Simulation summary

HSE06@PBE gives CsBa2AsBr2 (space group #38) a theoretical energy gap of 1.67 eV. LAK predicts that Vac(Al) (q = 0) (site 3 of 6) in TaNbMo2Al12 (space group #47) (32-atom cell, μi = μi(pure element)) (remark: doubtful: it includes the strain energy of another functional's geometry) has an E_f of 1.05 eV. LDA predicts that Zr3CN2(0 1 0) (space group #71) (9.3 Å thick) has a theoretical energy gap of 0.00 eV. PBE+SOC predicts that a (100) film of MgSn (about 11 Å thick (on the ordered crystal's own axes)) has a WF of 3.53 eV. vdW-DF-cx gives Ba3MgZn2B3O9F3 (space group R3) an electron effective mass m* of 0.49 m0. r2SCAN predicts that Si3C(1 0 0) (space group #31) (8.4 Å thick) has a mean density of states in a window of roughly ±0.2 eV centred on EF of 0.150 states/eV per atom. PBEsol gives CuRu3(1 1 1) (space group #221) (4.3 Å thick) an E_surf of 2.01 J m-2. PBE predicts that galena (PbS) (space group Fm-3m) has a V/N of 27.5 Å³/atom. When it is measured, the volume is 26.06 Å³/atom (250 K, diffraction). PW91 predicts that Zn(Cd) (q = 0) in ordered Cd0.5Zn0.5Se (space group #115) (32-atom cell, μi = μi(pure element)) (remark: doubtful: it includes the strain energy of another functional's geometry) has an E_f of -0.41 eV. PBEsol predicts that Vac(Zr) (q = 0) in HfZrCN (space group #160) (28-atom supercell) has a mean density of states in a window of roughly ±0.4 eV centred on EF of 0.169 states/eV per atom. r²SCAN+rVV10 gives a sheet of W2S3Se (space group Pmn21) (1 layer) (remark: doubtful) a conduction band minimum below the vacuum level of 3.98 eV. MACE-MPA-0 (machine-learned potential) predicts that the (100) surface of HfTiGa2As2 (space group C2) (6.7 Å film) has an E_surf of 1.07 J m-2. PET-OMat-S (machine-learned potential) predicts that Ga2Al3P4As (space group R3m) has a bulk modulus of 76 GPa. PBE predicts that alpha-cristobalite SiO2 (space group #92) has a V/N of 15.4 Å³/atom. When it is measured, the volume is 14.36 Å³/atom (301 K, diffraction). PBEsol predicts that Mn substituting for Fe in FeCo5 (space group P-6m2) (11.1% Mn) (remark: doubtful) has a mean density of states in a window of roughly ±0.4 eV centred on EF of 1.178 states/eV per atom, a DOS spin polarization near EF of -26.14 %, a total magnetic moment per cell of 83.69 μB and a largest single-site spin moment (m_max) of 2.313 μB. PBE predicts that a (010)-oriented film of TaWMo (around 14 Å in thickness, indices relative to the ordered structure's axes, outermost Mo exchanged for Re) has a mean density of states in a window of roughly ±0.2 eV centred on EF of 0.587 states/eV per atom.